Computed values

At the LDA level, trigonal gallium aluminum antimonide GaAl2Sb3 (space group P3m1) shows a c33 of 112.0 GPa, a c44 of 29.25 GPa, a Poisson's ratio (Hill) of 0.255, an empirically estimated Vickers hardness of 4.983 GPa, a longitudinal sound speed in the polycrystalline material of 4.574 km/s and a v_t (polycrystal) of 2.622 km/s.

According to PBE, AlB2-type magnesium diboride (+1.5% uniaxial strain along [1-100]) has a density of states at the Fermi level of 0.235 states/eV per atom, a Fermi-surface average of v_F of 8.426 10⁵ m/s, a ΔE vs. the undeformed cell of 2.569 meV atom⁻¹ and a uniaxial stress (tension positive) of 5.915 GPa.

According to AM05, GeSi5 (space group C2/m) (-0.5% uniaxial strain along [001]) (remark: doubtful: the k-points may have missed a band edge, or a crossing of bands) has a calculated E_g of 0.30 eV.

At the PBEsol level, wurtzite cadmium(II) telluride shows a cell volume per atom of 34.2 Å³ per atom. In experiments on CdTe (F-43m), the volume is 34.01 Å³/atom (diffraction).